Computed values

ZnThBr6 in C2/m | PET-MAD-S 1.6+D3(BJ) (machine-learned potential) (remark: without LO-TO splitting) | top zone-centre optical mode 203 1/cm
Sc2InN3 in C2/m | PET-OMAD-S (machine-learned potential) (remark: without LO-TO splitting) | top zone-centre optical mode 605 1/cm
FePd in I4_1/amd, -0.5% biaxial strain in the (001) plane | r²SCAN (remark: without LO-TO splitting) | top zone-centre optical mode 219 1/cm
Cs3KAu2P2 in Pm | GGA-PBEsol (remark: without LO-TO splitting) | top zone-centre optical mode 307 1/cm
Sn3NiN in Cmcm | HSE (remark: without LO-TO splitting) | top zone-centre optical mode 302 1/cm
Au2Al2SSe3 in C2 | r²SCAN (remark: without LO-TO splitting) | top zone-centre optical mode 392 1/cm
HfS2 in Pca2_1 | r²SCAN (remark: without LO-TO splitting) | top zone-centre optical mode 385 1/cm; vs experiment: HfS2 (P-3m1): highest zone-centre phonon = 338 cm⁻¹ (Raman at room temperature)
Ba2YAlO5 in Imma, on the lattice of Ba2InAlO5 | GGA-PBEsol (remark: without LO-TO splitting) | top zone-centre optical mode 805 1/cm
Mn2FeNi in Pmm2 | SG4 (remark: without LO-TO splitting) | top zone-centre optical mode 336 1/cm
Hg4Se3Te in R-3m | GGA-PBEsol (remark: without LO-TO splitting) | top zone-centre optical mode 133 1/cm
BaNb2O6 in C2/m | GGA-PBEsol (remark: without LO-TO splitting) | top zone-centre optical mode 835 1/cm
Zr2AuCu in P4/mmm | HSE (remark: without LO-TO splitting) | top zone-centre optical mode 198 1/cm
InAlTe3 in Cmc2_1 | DFT-LDA (remark: without LO-TO splitting) | top zone-centre optical mode 342 1/cm
ScCd2 in P6/mmm, on the lattice of ScZn2 | HSE (remark: without LO-TO splitting) | top zone-centre optical mode 270 1/cm
ZrTe2S6 in C2/m | rVV10 (remark: without LO-TO splitting) | top zone-centre optical mode 296 1/cm
Nb2WTiSi4 in Pmm2 | GGA-PBEsol (remark: without LO-TO splitting) | top zone-centre optical mode 421 1/cm